Calculated properties

| crystal | symmetry | case | method | remark | result | lab value |
|---|---|---|---|---|---|---|
| rhombohedral Bi | R-3m | -1% biaxial strain in the (0001) plane | vdW-DF | - | DOS within ~0.2 eV of E$_{F}$ 0.113 states/eV per atom; strain energy per atom 1.280 meV per atom; average in-plane normal stress (+ tensile, − compressive) -0.457 GPa | - |
| PbLa$_{4}$Sb$_{2}$ | No. 122 | - | SevenNet-0 (machine-learned potential) | - | V/N 33.4 Å3/atom | - |
| epsilon-TiH2 | I4/mmm | - | DFT-PBEsol | - | mass per unit volume 3.968 g/cm3; nearest-neighbor distance averaged over all atoms 1.895 Å; a 3.178 Å; lattice constant c 4.133 Å; average nearest-neighbor distance at the 8-coordinate Ti site 1.895 Å | density 3.9 g/cm³ (tetragonal), a = 3.2, c = 4.27 Å (80 K) |
| rocksalt zinc(II) sulfide | - | - | DFT-PBE | - | V/N 16.6 Å3/atom | ZnS (8-layer polytype, P63mc): volume 19.71 Å³/atom (diffraction) |
| ScTlRb$_{2}$Cl$_{6}$ | No. 225 | - | PET-OMAD-S (machine-learned potential) | - | ΔH$_{f}$ -1.87 eV per atom | - |
| β-lead difluoride | - | +1.5% isotropic strain within the (111) plane | HSE06@PBE | - | computed bandgap energy 5.69 eV | unstrained PbF2 (cubic, Fm-3m): band gap 5.0 eV |
| SnZr$_{2}$HfSe$_{8}$ | No. 82 | - | DFT (LDA) | - | computed minimum direct energy gap 0.584 eV | - |
| AuInSeTe | R3m | +0.8% uniaxial strain along [0001] | rVV10 | - | DOS within ~0.2 eV of E$_{F}$ 0.256 states/eV per atom; average electron speed at the Fermi level 4.299 10⁵ m/s | - |
| 15R-carborundum | - | - | MEAM (force field) | - | V/N 10.2 Å3/atom | SiC (P3m1): volume 10.33 Å³/atom (diffraction) |
| zincblende SiGe | No. 216 | - | DFT-PBEsol | - | V/N 21.2 Å3/atom | - |
| Zn$_{2}$SSe | No. 115 | - | Stillinger-Weber (force field) | - | frequency of the lowest Γ-point optical mode (negative values denote imaginary frequencies) 138.7 cm-1 | - |
| SnZrTe$_{4}$ | No. 164 | - | PBE+D3(BJ) | - | V/N 29.9 Å3/atom | - |
| AlSb (aluminium antimonide) | No. 166 | at p = 2 GPa | DFT (LDA) | - | DOS within ~0.2 eV of E$_{F}$ 0.510 states/eV per atom; average electron speed at the Fermi level 13.71 10⁵ m/s | - |
| InGaS2 | P63mc | on the lattice of InGaSe2 | PBE+D3(BJ) | - | arithmetic mean of the Voigt and Reuss shear moduli 10.97 GPa; VRH Young's modulus 24.84 GPa; elastic stiffness c11 60.24 GPa; elastic stiffness c12 10.76 GPa; elastic stiffness c13 0.75 GPa | - |
| Ni$_{2}$AsSb | No. 187 | - | MACE-MPA-0 (machine-learned potential) | - | elastic stiffness c44 52.86 GPa; ν$_{VRH}$ 0.316; longitudinal wave velocity of the polycrystalline aggregate 4.771 km s⁻¹; polycrystalline shear wave velocity 2.473 km s⁻¹; Debye temperature (elastic) 325.9 K | - |
| W$_{2}$GeSi$_{3}$ | No. 8 | - | PET-MAD-S 1.6 (machine-learned potential) | - | frequency of the lowest Γ-point optical mode (negative values denote imaginary frequencies) 133.1 cm-1 | - |
| W$_{2}$NiLi$_{2}$O$_{8}$ | No. 2 | +2% isotropic strain within the (010) plane | DFT-PBE | - | longest center-to-vertex distance in the W coordination polyhedron 2.298 Å; strain perpendicular to the (010) plane -1.321 % | - |
| Re$_{2}$SSe$_{3}$ | No. 164 | - | PBE+D3(BJ) | - | elastic stiffness c33 71.09 GPa; elastic stiffness c44 22.11 GPa | - |
| Sb$_{2}$AlP$_{2}$As | No. 156 | - | GW (G0W0 from PBE) | - | computed bandgap energy 0.85 eV | - |
| zincblende zinc telluride | - | +3.6% isotropic strain within the (001) plane | WC | - | computed minimum direct energy gap 0.636 eV | unstrained ZnTe (cubic, F-43m): band gap 2.28 eV (300 K, direct) |
| Janus SnSSe | - | +1.2% [11$\bar{2}$0] uniaxial strain | PBE+D3(BJ) | - | ⟨ε$_{⊥}$⟩ -0.382 % | - |
| GaLiAsCl | No. 24 | -2% isotropic strain within the (010) plane | DFT-PBE | without LO-TO splitting | highest phonon wavenumber at q = 0 (without LO–TO splitting) 329 cm-1 | - |
| MoWAl$_{2}$ | No. 12 | - | DFT-r2SCAN | - | d$_{min}$(W–first shell) 2.690 Å; longest center-to-vertex distance in the W coordination polyhedron 3.273 Å | - |
| Mn2Fe2PdNi3 | Pmmm | +1.5% uniaxial strain along [010] | DFT-PBE | - | DOS within ~0.2 eV of E$_{F}$ 1.059 states/eV per atom; spin polarization ratio near the Fermi energy -54.24 %; maximum spin magnetic moment on a single atom 3.392 μB; strain energy per atom 0.848 meV per atom; stress along the uniaxial loading direction (positive for tension) 1.615 GPa | - |
| alpha-quartz SiO2 | P3221 | -1% uniaxial strain along [0001] | WC | - | V/N 12.8 Å3/atom | unstrained SiO2 (P3221): volume 12.56 Å³/atom (diffraction) |
| ScK$_{2}$BO$_{4}$ | No. 216 | - | DFT-PBEsol | - | computed bandgap energy 2.92 eV | - |
| SnO | R-3m | on the lattice of NiO | SevenNet-0 (machine-learned potential) | - | highest Gamma-point phonon wavenumber of the calculated cell 1156 cm-1 | - |
| ZnCdTe$_{2}$ | No. 31 | -1% isotropic strain within the (001) plane | DFT-r2SCAN | - | strain energy per atom 1.948 meV per atom; average in-plane normal stress (+ tensile, − compressive) -0.914 GPa | - |
| WSeTe | No. 187 | +3% isotropic strain within the (0001) plane | PBE+D3(BJ) | doubtful | m$_{e}$* 0.44 m_e | - |
| Sc$_{2}$O$_{3}$ (scandium(III) oxide) | No. 148 | - | DFT-PBEsol | - | ΔH$_{f}$ -3.55 eV per atom | Sc2O3 (cubic, Ia-3): formation enthalpy -1909 kJ/mol |
| AuIn$_{2}$Sb$_{3}$ | No. 164 | - | MACE-MPA-0 (machine-learned potential) | - | bulk modulus B$_{0}$ 43 GPa | - |
| FeSi-type cobalt monogermanide | - | at p = 6 GPa | DFT (LDA) | - | V/N 11.4 Å3/atom | - |